DFT results

crystal & space group & system & functional & remark & result & lab value \\
\hline
CsIF & #139 & - & PET-MAD-S 1.6 (machine-learned potential) & - & energy of formation -2.04 eV per atom & - \\
Nb4Co3Ni3Cu2 & Pm & +0.8% biaxial strain in the (001) plane & PET-MAD-S 1.6 (machine-learned potential) & - & volume 12.9 Å³ per atom & - \\
In$_{3}$AlAs$_{4}$ & #166 & - & r²SCAN & - & density 6.391 g/cm³; mean distance to the nearest neighbour 2.765 Å; lattice constant a 3.947 Å; lattice constant c 38.77 Å; mean distance from the As site to its 6 nearest neighbours 2.796 Å & - \\
Ba$_{2}$RuPbS$_{6}$ & #123 & at 4 GPa & PBEsol & - & calculated band gap 0.00 eV & - \\
NaFeBi2O6 & R3 & - & r2SCAN+rVV10 & - & net moment 0.50 μB per atom & - \\
Ni7Si & Fm-3m & +2.4% uniaxial strain along [111] & PBEsol & - & net moment 0.33 μB per atom & - \\
Be2AsN3 & Cmc21 & - & HSE06 & - & calculated smallest direct gap 5.520 eV & - \\
delafossite silver indium oxide & - & -2% biaxial strain in the (11-20) plane & HSE06 & doubtful & hole mass (harmonic mean over directions) 0.806 m_e & - \\
Ni3In2 & P-3m1 & on the lattice of Au3In2 & r²SCAN & - & mean distance to the nearest neighbour 2.613 Å; mean distance from the Ni site to its first shell of neighbours 2.810 Å & - \\
C28H32CdO9 & C2 & - & MACE-MPA-0+D3(BJ) (machine-learned potential) & - & volume 9.8 Å³ per atom & volume = 9.73 Å³/atom (295 K, diffraction) \\
Ga2AlAs3 & I-4m2 & +1.2% biaxial strain in the (001) plane & r²SCAN & without LO-TO splitting & top optical phonon 374 cm⁻¹ & - \\
Ba$_{2}$WO$_{5}$ & #62 & +0.5% biaxial strain in the (001) plane & r²SCAN & - & volume 15.5 Å³ per atom & - \\
tetragonal bismuth titanate & - & - & r²SCAN & - & lattice constant a 3.817 Å; lattice constant c 32.78 Å; density 8.147 g/cm³; mean distance to the nearest neighbour 2.038 Å; shortest distance from Bi to its first shell of neighbours 2.292 Å; longest distance from Bi to its first shell of neighbours 2.902 Å & a = 3.866 Å (Aurivillius, I4/mmm), density = 7.96 g/cm³ (tetragonal) \\
Sr$_{2}$ScTaO$_{6}$ & #123 & +1.5% uniaxial strain along [001], other dimensions held & PBEsol & - & calculated smallest direct gap 1.539 eV & - \\
Pt$_{16}$ZrBi & #12 & - & r²SCAN & - & energy of formation -0.26 eV per atom & - \\
LiSb3O4Br2 & Amm2 & - & r²SCAN & - & hole mass (harmonic mean over directions) 0.893 m_e & - \\
FeAu$_{8}$ & #139 & - & MACE-MPA-0 (machine-learned potential) & - & shear modulus (Hill average) 22.05 GPa; Young's modulus (Hill average) 62.67 GPa; elastic constant C11 157.7 GPa; elastic constant C12 109.9 GPa; elastic constant C13 125.7 GPa; elastic constant C33 149.6 GPa & - \\
Zr$_{2}$CoGe & #11 & -0.5% biaxial strain in the (010) plane & PBEsol & - & density of states within about 0.2 eV of the Fermi level 0.943 states/eV per atom; energy relative to the unstrained cell 0.516 meV/atom; mean in-plane stress, positive in tension -0.868 GPa & - \\
LuIn$_{2}$BiTe$_{4}$ & #10 & - & N12 & - & shear modulus (Hill average) 17.24 GPa; Young's modulus (Hill average) 43.62 GPa; Poisson's ratio (Hill average) 0.265; longitudinal speed of sound in a polycrystal 2.760 km/s; transverse speed of sound in a polycrystal 1.561 km/s; elastic Debye temperature 161.2 K & - \\
Cd$_{3}$Mg$_{2}$Cu$_{2}$As$_{4}$ & #164 & - & r²SCAN & - & reflectance at 589 nm 47.06 %; refractive index at 589 nm 3.841; extinction coefficient at 589 nm 2.364; refractive index at 193 nm 1.125; extinction coefficient at 193 nm 2.225 & - \\
Ra$_{2}$LaOsO$_{6}$ & #225 & +3% biaxial strain in the (001) plane, other dimensions held & HSE06 & - & calculated band gap 1.93 eV & - \\
LaCuAuGe$_{2}$ & #119 & - & PBEsol+D3(BJ) & - & energy of formation -0.65 eV per atom & - \\
Mg$_{4}$CdHgTe$_{6}$ & #1 & - & r²SCAN & - & energy of formation -0.83 eV per atom & - \\
U$_{2}$N$_{2}$Se & #164 & - & r²SCAN & - & density of states within about 0.2 eV of the Fermi level 0.885 states/eV per atom; spin polarisation near the Fermi level 99.99 %; largest spin moment on one atom 1.599 μB & ordered moment = 2.3 μB (for U, 4 K, neutron diffraction) \\